First-principles data

Crystal; Symmetry; Case; Method; Remark; Result; lab value
Y2Ag2Te; P-6m2; lattice parameters set to Y2Cu2Te values; hybrid DFT (HSE06); -; calculated bandgap energy 0.0 eV; -
Ga2BP3; P3m1; ε_[0001] = +1.2%, uniaxial; DFT (r2SCAN); -; "E_strained − E_unstrained 1.822 meV/atom; uniaxial normal stress (compression negative) 2.748 GPa"; -
orthorhombic MgSiN2; Pna21; -; r2SCAN+D4; without LO-TO splitting; highest Γ-point phonon frequency 974 cm⁻¹; highest zone-centre phonon 1026 cm⁻¹ (wurtzite-derived orthorhombic, powder, Raman)
CaZn2In; P4/mmm; lattice parameters set to CaAu2In values; AM05; -; calculated bandgap energy 0.0 eV; -
In3AlP2As2; R3m; lattice parameters set to Ga3AlP2As2 values; DFT (r2SCAN); -; "⟨d_NN⟩ 2.376 Å; avg. NN distance at the In site (4 neighbors) 2.437 Å"; -
TaPd6Al; P4/mmm; -; MACE-MPA-0 (machine-learned potential); -; bulk modulus K 195 GPa; -
WTlOI3Br; Cm; -; hybrid DFT (HSE06); -; calculated bandgap energy 0.0 eV; -
Ba2AuCu; R3m; ε_[1-100] = +2.4%, uniaxial; DFT (r2SCAN); -; average volume per atom 39 Å³/atom; -
ZrTiAg; I4mm; -; rev-vdW-DF2; -; "elastic constant C13 100.3 GPa; elastic constant C33 143.8 GPa; elastic constant C44 70.37 GPa; Poisson's ratio (Hill) 0.322; longitudinal wave velocity of the polycrystalline aggregate 4.889 km s⁻¹; S-wave velocity of the polycrystalline material 2.505 km s⁻¹"; -
spinel CdIn2O4; Fd-3m; +2% biaxial strain in the (110) plane, other dimensions held; DFT (r2SCAN); -; "lowest optical phonon frequency at Γ (imaginary shown as negative) 86.78 cm⁻¹; average ε_∞ 4.508; long-wavelength refractive index n_∞ averaged over polarisation directions 2.123"; -
Mn4TlAl; Cmmm; -; DFT (PBEsol); -; lowest optical phonon frequency at Γ (imaginary shown as negative) 116.4 cm⁻¹; -
AgInAu; Ima2; -; rMGGAC; -; D(E) averaged from about 0.2 eV below to about 0.2 eV above E_F 0.252 states/eV per atom; -